- Ba3ZrTi2O9 [Amm2]: DFT (PBE) lattice parameter a 4.101 Å, unit cell dimension b 17.49 Å, lattice constant c 5.853 Å, density ρ 5.878 g/cm^3, mean nearest-neighbour distance 2.135 Å, shortest Zr nearest-neighbour distance 2.049 Å
- In3GaP4 [Pm]: DFT (PBE) lattice parameter a 6.776 Å, unit cell dimension b 4.122 Å, lattice constant c 7.151 Å, density ρ 4.473 g/cm^3, mean nearest-neighbour distance 2.485 Å, angle β between the conventional lattice vectors a and c 90.00 °
- Al2B2N3P [Cm, #8]: DFT (PBEsol) lattice parameter a 13.03 Å, unit cell dimension b 2.692 Å, lattice constant c 5.028 Å, density ρ 2.875 g/cm^3, mean nearest-neighbour distance 1.614 Å, angle β between the conventional lattice vectors a and c 103.3 °
- Sn3Ti2O10 [Cmmm, #65]: DFT (PBE) lattice parameter a 6.723 Å, unit cell dimension b 6.733 Å, lattice constant c 15.66 Å, density ρ 5.735 g/cm^3, mean nearest-neighbour distance 2.003 Å
- HfNF [F-43m, #216]: DFT (PBEsol) lattice parameter a 5.102 Å, density ρ 10.58 g/cm^3, mean nearest-neighbour distance 2.209 Å
- NbVO2F3 [P-1, #2]: PBE+U lattice parameter a 5.024 Å, unit cell dimension b 5.663 Å, lattice constant c 6.922 Å
- ordered InTe0.5Se0.5 [P4/mmm, #123], under an applied pressure of 6 GPa: DFT (r2SCAN) lattice parameter a 3.593 Å, lattice constant c 7.322 Å, density ρ 7.663 g/cm^3, mean nearest-neighbour distance 3.098 Å, shortest In nearest-neighbour distance 3.063 Å, maximum distance from In to its first-shell neighbors 3.593 Å
- TaBiBa2O6 [R-3, #148]: DFT (PBEsol) lattice parameter a 6.088 Å, lattice constant c 14.65 Å, density ρ 8.058 g/cm^3, mean nearest-neighbour distance 2.174 Å, shortest Ta nearest-neighbour distance 1.996 Å, maximum distance from Ta to its first-shell neighbors 1.996 Å
- WAsBr [P63mc]: PBE+D3(BJ) lattice parameter a 3.252 Å, lattice constant c 12.95 Å, density ρ 9.482 g/cm^3, mean nearest-neighbour distance 2.570 Å
- GaIn3Te2Se2 [P3m1, #156], (0001) biaxial strain, ε = +0.8%: PBE+D3(BJ) lattice parameter a 4.152 Å, lattice constant c 16.62 Å, density ρ 5.534 g/cm^3, mean nearest-neighbour distance 2.716 Å, shortest In nearest-neighbour distance 2.640 Å, maximum distance from In to its first-shell neighbors 2.823 Å
- Cu2ZnSnS4 [I-42m]: DFT (PBE) lattice parameter a 5.467 Å, lattice constant c 10.97 Å, density ρ 4.450 g/cm^3, mean nearest-neighbour distance 2.346 Å, shortest Zn nearest-neighbour distance 2.375 Å, maximum distance from Zn to its first-shell neighbors 2.375 Å; vs measured: a = 5.434, c = 10.856 Å (single crystal, single-crystal diffraction), density = 4.54 g/cm³ (kesterite, powder, measured density, not X-ray, direct density measurement)
- ordered Pd2Ge0.5Si0.5 [P-6m2, #187]: DFT (PBEsol) lattice parameter a 4.212 Å, lattice constant c 5.558 Å, density ρ 10.24 g/cm^3, mean nearest-neighbour distance 2.535 Å
- TaSe2, two-dimensional crystal: DFT (PBEsol) lattice parameter a 3.438 Å, mean nearest-neighbour distance 2.585 Å, thickness excluding van der Waals radii 3.311 Å
- Co2NbTa2 [P4/mbm, #127]: DFT (PBE) lattice parameter a 7.159 Å, lattice constant c 2.961 Å
- LiNbO3-type TaLiO3, (0001) biaxial strain, ε = +1.2%: DFT (PBE) lattice parameter a 5.255 Å, lattice constant c 13.83 Å, density ρ 7.104 g/cm^3, mean nearest-neighbour distance 1.967 Å, shortest Li nearest-neighbour distance 2.103 Å, maximum distance from Li to its first-shell neighbors 2.326 Å; vs measured: unstrained TaLiO3 (3m, R3c): density = 7.45 g/cm³ (single crystal); unstrained TaLiO3 (rhombohedral, R3c): a = 5.153, c = 13.755 Å
- Ti2TaNbRu4 [P4/mmm], +2% biaxial strain in the (001) plane: DFT (PBEsol) lattice parameter a 4.463 Å, lattice constant c 6.069 Å, density ρ 10.63 g/cm^3, mean nearest-neighbour distance 2.697 Å, shortest Ru nearest-neighbour distance 2.695 Å, maximum distance from Ru to its first-shell neighbors 2.702 Å
- Mo2S2SeTe [P3m1]: PBE+D3(BJ) lattice parameter a 3.263 Å, lattice constant c 25.22 Å, density ρ 6.605 g/cm^3, mean nearest-neighbour distance 2.489 Å
- BiSbSeTe2, two-dimensional crystal, uniaxial Δa/a_0 = -3%, with a the shortest lattice vector: DFT (PBEsol) lattice parameter a 4.083 Å, unit cell dimension b 7.358 Å, mean nearest-neighbour distance 2.966 Å, thickness excluding van der Waals radii 7.217 Å, shortest Bi nearest-neighbour distance 3.024 Å, maximum distance from Bi to its first-shell neighbors 3.059 Å
- Mo2W2SeTe7 [Pm, #6], (001) biaxial strain, ε = -2%: PBE+D3(BJ) lattice parameter a 6.157 Å, unit cell dimension b 3.383 Å, lattice constant c 13.79 Å, density ρ 8.887 g/cm^3, mean nearest-neighbour distance 2.685 Å, shortest W nearest-neighbour distance 2.535 Å
- GaAlIn3Y3N8 [Cm, #8], +2.4% [001] uniaxial strain: DFT (LDA) lattice parameter a 21.05 Å, unit cell dimension b 3.224 Å, lattice constant c 5.788 Å, density ρ 6.974 g/cm^3, mean nearest-neighbour distance 2.217 Å, shortest Al nearest-neighbour distance 2.009 Å
- Sr4Ni3F14 [P-62m]: PBE+U lattice parameter a 6.804 Å, lattice constant c 7.259 Å
- CrGd2SbO7 [Imma, #74]: PBE+U lattice parameter a 7.330 Å, unit cell dimension b 7.398 Å, lattice constant c 10.36 Å
- AlCd2Ca2As [P-6, #174], (0001) biaxial strain, ε = -0.5%: DFT (PBEsol) lattice parameter a 7.399 Å, lattice constant c 8.715 Å, density ρ 4.907 g/cm^3, mean nearest-neighbour distance 2.867 Å, shortest Al nearest-neighbour distance 2.721 Å, maximum distance from Al to its first-shell neighbors 3.136 Å
- Pt3Eu2Si5 [Ibam, #72]: PBE+U lattice parameter a 10.10 Å, unit cell dimension b 11.79 Å, lattice constant c 6.076 Å; vs measured: a = 10.007, b = 11.666, c = 6.001 Å (293 K, diffraction, on the paper's own axes)